Computed values

Calculations on rhombohedral elemental bismuth with DFT-PBEsol yield a density ρ of 10.08 g/cm³, a ⟨dNN⟩ of 3.080 Å, a lattice parameter a of 4.528 Å, a cell length c of 11.63 Å and an average Bi-site bond length (6 nearest neighbors) of 3.264 Å. As measured, Bi (R-3m) has a density of 9.8 g/cm³ (rhombohedral, 298 K) and a = 4.55, c = 11.862 Å (rhombohedral).
Calculations on NaCu₂Br₃ (Cmcm, no. 63) with AM05 yield an electron effective mass m* of 0.39 m_0.
With PET-OMAD-S (machine-learned potential), we obtain for willemite-II trisilicon tetranitride (uniaxially strained by -2% along [111]) a lowest optical-branch frequency at the BZ center (negative for an imaginary mode) of 263.6 cm⁻¹.
With DFT-PBEsol, we obtain for ordered Hf₀.₂₅Zr₀.₇₅O₂ (R3̄m, no. 166) (pressurized to 2.5 GPa) a calculated smallest direct gap of 3.638 eV.
Calculations on AgNi₂In (F4̄3m, no. 216) with WC yield a DOS near EF (about ±0.2 eV) of 0.626 states/eV per atom and a ⟨vF⟩ of 5.514 10⁵ m/s.
Calculations on MnFeNi2 (Pmmm) with MEAM (force field) (remark: doubtful: it relaxed to a cell whose proportions differ from the given one's by over 8%; without LO-TO splitting) yield a top zone-centre optical mode of 270 cm⁻¹.
Calculations on boron nitride (P6̄m2, no. 187) with GW (G0W0@PBE) yield a calculated energy gap of 6.04 eV. Experiment gives it an optical gap of 6.04 eV (deep-UV cryogenic micro-photoluminescence of the exciton).
With rSCAN, we obtain for SrAl2TiO6 (R32) (at 2.5 GPa) a mean atomic volume of 10.0 A^3/atom.
Calculations on Ba₂TiSnO₆ (P4/mmm, no. 123) ((001) in-plane biaxial strain of +3%) with r2SCAN+rVV10 yield a mean atomic volume of 13.9 A^3/atom.
With DFT-PBEsol, we obtain for ordered Ga₀.₅Al₀.₅N (P3m1, no. 156) ((0001) in-plane biaxial strain of +2.4%) a lattice parameter a of 3.222 Å, a cell length c of 10.05 Å, a density ρ of 4.582 g/cm³, a ⟨dNN⟩ of 1.928 Å, a min. Al–1NN distance of 1.902 Å and a longest Al bond length in the first coordination shell of 1.939 Å.
With MACE-MPA-0 (machine-learned potential), we obtain for La₂LuInO₆ (R3, no. 146) an elastic stiffness c44 of 46.31 GPa, a Voigt-Reuss-Hill Poisson ratio ν_VRH of 0.339, a longitudinal sound velocity vl (polycrystalline) of 5.023 km s⁻¹, a shear sound speed (polycrystalline) of 2.482 km s⁻¹ and a Debye temperature from elastic constants of 332.4 K.
Calculations on PbSi3C2Ge2 (P3m1) with MACE-MPA-0 (machine-learned potential) (remark: doubtful: it includes the strain energy of another functional's geometry) yield an enthalpy of formation of 0.23 eV per atom.
With DFT-PBE, we obtain for SrHgPI (Pmm2, no. 25) (lattice fixed to that of SrHgPBr) (remark: without LO-TO splitting) a top zone-centre optical mode of 333 cm⁻¹.
With DFT-PBE, we obtain for VO (R-3m) (-1% uniaxial strain along [0001]) a mean transverse strain ε_trans of 0.191 %.
Calculations on ordered SnS₀.₆Se₁.₄ (P3m1, no. 156) ((0001) in-plane biaxial strain of +1.5%) with rev-vdW-DF2 yield an elastic strain energy of 3.835 meV per atom and an average in-plane stress (tensile positive) of 1.604 GPa.
Calculations on CsCl-type ruthenium monoaluminide ((001) in-plane biaxial strain of -1.2%) with MACE-MPA-0 (machine-learned potential) yield a lowest optical-branch frequency at the BZ center (negative for an imaginary mode) of 297.1 cm⁻¹.